Computed values

| formula | symmetry | case | functional | remark | result | observed |
|---|---|---|---|---|---|---|
| TiWCN | R3m | - | PET-MAD-S 1.6 (machine-learned potential) | without LO-TO splitting | highest-frequency Γ mode without LO–TO splitting 663 1/cm | - |
| In2O3 | R-3c, rhombohedral | at p = 15 GPa | HSE06@PBE | - | calculated VBM–CBM gap 3.20 eV | In2O3 (corundum type, R-3c) at ambient pressure: band gap 3.0 eV (approximate) |
| NbMo3S8 | Pmm2, orthorhombic | +3% [001] uniaxial strain | GFN1-xTB (tight binding) | doubtful: it relaxed to a cell whose proportions differ from the given one's by over 8% | volume 17.7 Å³ per atom | - |
| LuGaYN3 | Imm2, orthorhombic | - | DFT (PBE) | without LO-TO splitting | highest-frequency Γ mode without LO–TO splitting 556 1/cm | - |
| TiZrC2 | P4/mmm, tetragonal | - | MACE-MPA-0 (machine-learned potential) | - | isotropic shear modulus μ (Hill approximation) 172.5 GPa; VRH Young's modulus 416.0 GPa; elastic tensor component C11 462.9 GPa; elastic tensor component C12 144.2 GPa; elastic tensor component C13 105.9 GPa; elastic tensor component C33 485.0 GPa | - |
| Cs2AuInBr6 | Fm-3m, cubic | at p = 2 GPa | B3LYP | doubtful: the k-mesh, or the interpolation on it, may be too coarse | calculated VBM–CBM gap 0.59 eV | - |
| Ni | Fm-3m | - | DFT-LDA | - | incompressibility 271 GPa | bulk modulus 186 GPa (fcc) |
| CaMn4O8 | R-3m, rhombohedral | +1% (0001) biaxial strain, out-of-plane dimension fixed | DFT (PBEsol) | - | average distance from each atom to its closest neighbor 1.953 Å; shortest bond length from O to its first coordination sphere 1.902 Å; longest O–neighbour distance in the first coordination sphere 1.945 Å | - |
| PbGe | P63mc, hexagonal | - | r2SCAN meta-GGA | - | DOS within ~0.2 eV of E_F 0.098 states/eV per atom; energy relative to the I-4m2 phase -85.45 meV per atom | - |
| SnO2 | C2/c, monoclinic | - | MACE-MPA-0+D3(BJ) (machine-learned potential) | - | volume 15.1 Å³ per atom | SnO2 (P42/mnm): volume 11.92 Å³/atom (diffraction) |
| HfWN2 | P3m1, trigonal | - | DFT (PBEsol) | without LO-TO splitting | highest-frequency Γ mode without LO–TO splitting 680 1/cm | - |
| SnMoTe4 | P21/m, monoclinic | at p = 4 GPa | PBE+D3(BJ) | doubtful | DOS within ~0.4 eV of E_F 0.474 states/eV per atom | - |
| Ti2WCN2 | P3m1, trigonal | - | DFT (PBEsol) | - | E_f -1.17 eV per atom | - |
| ZnLa2O4 | I4/mmm | - | MACE-MPA-0 (machine-learned potential) | - | E_f -2.90 eV per atom | - |
| rock-salt HfN | Fm-3m | - | DFT-LDA | - | volume 11.2 Å³ per atom | volume 11.53 Å³/atom (diffraction) |
| simple cubic Sb | - | - | rSCAN | - | DOS within ~0.2 eV of E_F 0.460 states/eV per atom; average band velocity magnitude at E_F 16.53 10⁵ m/s | - |